We ran WC on scheelite-type scandium vanadate (under biaxial strain of -0.75% in the (001) plane) and found that its mean atomic volume is 10.2 Å3/atom. Experiment gives unstrained ScVO4 (I41/amd) a volume of 11.79 Å³/atom (296 K, diffraction).
When phi-AgIn2 (I4/mcm, no. 140) is calculated with r2SCAN meta-GGA, the mean atomic volume is 22.4 Å3/atom. As measured, it has a volume of 22.17 Å³/atom (diffraction).
When orthorhombic Cu2SnS3 (dicopper tin trisulfide) (Cmc2_1, no. 36) is calculated with DFT (PBEsol), the mean atomic volume is 19.5 Å3/atom. Measurements on Cu2SnS3 (Cc) find a volume of 20.11 Å³/atom (diffraction).
We ran DFT (PBEsol) on cubic VInF3 (Pm-3m, no. 221) (under biaxial strain of -3% in the (111) plane) and found that its mean atomic volume is 14.0 Å3/atom.
We ran DFT (PBEsol) on tetragonal CaCuO2 (P4/mmm, no. 123) (under uniaxial strain of +2% in the [100] direction) and found that its mean atomic volume is 11.6 Å3/atom.
When trigonal PtAg2CuAl4 (P3m1, no. 156) is calculated with HSE06 hybrid DFT, the mean atomic volume is 16.0 Å3/atom.
We ran r2SCAN meta-GGA on monoclinic Pd3AgAuSn (Pm, no. 6) and found that its mean atomic volume is 16.6 Å3/atom.
When monoclinic SiSSe (P2_1/c, no. 14) is calculated with r2SCAN+D3(BJ), the mean atomic volume is 25.0 Å3/atom.
When monoclinic Rb2LiAgThO4 (Cm, no. 8) is calculated with HSE06 hybrid DFT, the mean atomic volume is 17.9 Å3/atom.
We ran SevenNet-l3i5 (machine-learned potential) on Ni4AuCuSn2 (Amm2) and found that its mean atomic volume is 14.2 Å3/atom.
When rhombohedral Ti3Se (R-3c, no. 167) is calculated with mBEEF, the mean atomic volume is 18.5 Å3/atom.
When trigonal CdZn2O3 (P3m1, no. 156) is calculated with AM05+U, the mean atomic volume is 12.4 Å3/atom.